Q: What does WC give for LaPt3B (space group Pm-3m)?
A: The computed band gap is 0.00 eV.

Task: estimate the HSE12s result for BaPdAgGa (space group R3m).
Answer: computed band gap 0.00 eV

Q: What does revM06 give for ordered AlP0.5Sb0.5 (space group R3m) (pressure: 4 GPa)?
A: The computed band gap is 2.21 eV.

Q: What does GGA-PBEsol give for Mg2CdNi3Zn2 (space group Immm) (using the Mg2CdPd3Zn2 cell parameters)?
A: The computed band gap is 0.00 eV.

Q: What does r2SCAN+D3(BJ)-ATM give for ordered Ge0.5Si2.5N4 (space group F-43m)?
A: The computed band gap is 4.15 eV.

Task: estimate the HSE result for Mo2TaVC2 (space group Cm) (using the Ti2TaVC2 cell parameters).
Answer: computed band gap 0.00 eV

Q: What does AM05 give for Sr2FeAuO6 (space group R-3) (remark: not the ground state)?
A: The computed band gap is 0.00 eV.

Q: What does rev-vdW-DF2 give for TaMoRu3Ag3 (space group P-6m2)?
A: The computed band gap is 0.00 eV.

Q: What does TASK give for CuAg3Si2Se6 (space group P1) (pressure: 1.5 GPa)?
A: The computed band gap is 1.60 eV.

Task: estimate the HISS result for NiCu2 (space group P-3m1).
Answer: computed band gap 0.00 eV

Task: estimate the vdW-DF-cx result for NiCo2Pd (space group P4mm).
Answer: computed band gap 0.00 eV

Task: estimate the GW (G0W0 from PBEsol) result for K2TiCl2I4 (space group C2/m).
Answer: computed band gap 2.55 eV

Q: What does r2SCAN+SOC give for Sr2BaGa (space group P4mm)?
A: The computed band gap is 0.00 eV.

Task: estimate the DSH result for rhombohedral Al4C3 (space group R-3m).
Answer: computed band gap 2.33 eV
In experiments on it, the band gap is 2.0 eV (approximate value).

Task: estimate the HSE06+D3(BJ) result for Mo2S2SeTe (space group P1).
Answer: computed band gap 1.11 eV

Task: estimate the SCAN+rVV10 result for C2ClNO (space group P-1) (pressure: 3 GPa).
Answer: computed band gap 3.13 eV

Task: estimate the HSE result for ordered Mg0.25Cd0.75S (space group P3m1) (uniaxial strain ∥ [0001]: -1.5%).
Answer: computed band gap 2.57 eV

Q: What does HSE give for BaMgBiH (space group P4/nmm)?
A: The computed band gap is 1.20 eV.

Q: What does HSE give for LaAg3Ga (space group I4mm)?
A: The computed band gap is 0.00 eV.

Task: estimate the HSE result for Nb2TiSiC4 (space group P3m1) (uniaxial strain ∥ [11-20]: +0.8%).
Answer: computed band gap 0.00 eV

Q: What does r²SCAN give for MgAg2SnSSe3 (space group Cm)?
A: The computed band gap is 0.56 eV.

Q: What does M06-2X give for Be2AgGaSe4 (space group I-42m)?
A: The computed band gap is 5.38 eV.

Q: What does PBEsol+D3 give for Li2O (space group Fm-3m) (+2.4% uniaxial strain along [110], other dimensions held)?
A: The computed band gap is 4.89 eV.
In experiments on unstrained Li2O (Fm-3m), the optical gap is 6.6 eV (optical absorption).

Task: estimate the PBEsol+D3(BJ) result for KLiO (space group Cmce).
Answer: computed band gap 2.60 eV

Q: What does HSE06+D3(BJ) give for Sb2Se2ICl (space group C2/m)?
A: The computed band gap is 0.90 eV.

Q: What does r2SCAN+rVV10 give for ordered Zr0.25Ti0.75Cu (space group P4mm) (using the ZrTi3Au4 cell parameters)?
A: The computed band gap is 0.00 eV.

Q: What does HSE give for CaRu2GeAs (space group I4mm)?
A: The computed band gap is 0.00 eV.

Q: What does HSE12s give for BaAu5 (space group F-43m)?
A: The computed band gap is 0.00 eV.
In experiments on BaAu5 (P6/mmm), the band gap is 0 eV (a metal, no gap).

Q: What does HSE06+D3 give for SnH (space group R-3m) (remark: doubtful: it relaxed to a cell whose proportions differ from the given one's by over 8%)?
A: The computed band gap is 0.66 eV.

Q: What does HSE give for RuZn2Ge (space group P6_3/mmc)?
A: The computed band gap is 0.00 eV.

Q: What does HSE06+D3(BJ) give for TaWSe3Te (space group P3m1) ([0001]–[1-100] shear strain: +1.5%)?
A: The computed band gap is 0.00 eV.

Task: estimate the GGA-PBEsol result for Mg2HgZnTe4 (space group Pmm2) (on the lattice of Cd2HgZnTe4).
Answer: computed band gap 0.94 eV